Task: estimate the r²SCAN result for rhombohedral AuCa2O2Cl in R-3m, no. 166 (biaxially strained by -1% in the (0001) plane).
Answer: electron effective mass 0.56 m0

Task: estimate the r²SCAN result for triclinic Rh3CoAs4P4 in P1, no. 1.
Answer: computed band gap 0.43 eV

Task: estimate the HISS result for Pd7Cd in Fm-3m.
Answer: average DOS within approximately ±0.2 eV of the Fermi level 1.013 states/eV per atom

Task: estimate the PBEsol result for hexagonal Co4UB in P6/mmm, no. 191 (remark: doubtful).
Answer: average volume per atom 11.4 Å3/atom

Q: What does r²SCAN give for tetragonal Hf3Sr4O10 in I4/mmm, no. 139 (biaxially strained by -1% in the (110) plane)?
A: The computed band gap is 4.24 eV.

Q: What does LDA give for monoclinic ordered Ge0.75Si0.25 in P21/m, no. 11 (biaxially strained by -1% in the (001) plane)?
A: The strain energy is 2.623 meV atom⁻¹ and the ⟨σ∥⟩ (tension positive) is -1.960 GPa.

Q: What does r²SCAN give for Ca2MnN3 in P-1?
A: The electron effective mass is 1.44 m0.

Q: What does PBEsol give for Nb5WCo4 in P4/mmm?
A: The average volume per atom is 14.3 Å3/atom.

Q: What does LDA give for V5Ta in P-62m?
A: The computed band gap is 0.00 eV.

Task: estimate the r²SCAN result for CuPN2 in I-42d.
Answer: Hill shear modulus 110.1 GPa, E_Hill 283.8 GPa, C11 320.4 GPa, C12 149.7 GPa and C13 181.6 GPa

Task: estimate the HSE06 result for orthorhombic Zn2HgCdS4 in Fmm2, no. 42.
Answer: average volume per atom 22.7 Å3/atom

Task: estimate the PBEsol result for tetragonal CuIrBa2O6 in I4/m, no. 87 (biaxially strained by +3% in the (100) plane).
Answer: computed band gap 0.00 eV

Q: What does PBEsol give for IrCu2Al4 in Cmmm (at 1.5 GPa)?
A: The average volume per atom is 14.1 Å3/atom.

Task: estimate the r²SCAN result for hexagonal AlMo4GeC2 in P-6m2, no. 187 (fixed Nb4AlGeC2 cell).
Answer: mean nearest-neighbour (NN) spacing 2.326 Å and avg. NN distance at the Mo site (3 neighbors) 2.156 Å

Q: What does PBEsol give for BaMn2Ge2 in I4/mmm (spins ferromagnetic)?
A: The average DOS within approximately ±0.4 eV of the Fermi level is 0.645 states/eV per atom, the spin polarisation near the Fermi level is -39.59 % and the highest spin moment of any atom is 2.214 μB.
In the lab, BaMn2Ge2 (I4/mmm) shows an ordered moment of 3.66 μB (for Mn, 2 K, neutron powder diffraction).

Task: estimate the HSE06+D3 result for tetragonal PICl6 in P-421m, no. 113.
Answer: computed band gap 3.38 eV

Task: estimate the LDA result for rhombohedral Se (selenium) in R-3m, no. 166.
Answer: average volume per atom 23.4 Å3/atom
When Se (P21/c) is measured, the volume is 28.47 Å³/atom (173 K, diffraction).

Q: What does PBEsol give for trigonal Sc2N3 in P-3m1, no. 164 (fixed U2N3 cell)?
A: The average DOS within approximately ±0.2 eV of the Fermi level is 1.039 states/eV per atom.

Q: What does PBEsol give for rhombohedral Cu6Ge in R-3m, no. 166?
A: The formation energy from the elements is 0.00 eV per atom.

Q: What does r2SCAN+rVV10 give for orthorhombic Si3N in Cmmm, no. 65 (3 GPa)?
A: The d_max from N to its first coordination shell is 1.117 Å and the (V − V0)/V0 is -25.34 %.

Task: estimate the PBEsol result for rhombohedral Cd7S2Se2Te3 in R-3m, no. 166.
Answer: formation energy from the elements -0.37 eV per atom

Q: What does MACE-MPA-0 (machine-learned potential) give for tetragonal Ca3GeSe4 in P4/mmm, no. 123?
A: The lowest zone-centre optic mode frequency (negative when imaginary) is -106.3 1/cm.

Q: What does rVV10 give for orthorhombic C4H6N2S2Sn in Pmmn, no. 59 (2 GPa)?
A: The computed smallest valence-to-conduction band gap at the same k-point is 3.505 eV.

Task: estimate the PBEsol result for tetragonal HfSb in P4/nmm, no. 129.
Answer: average volume per atom 22.3 Å3/atom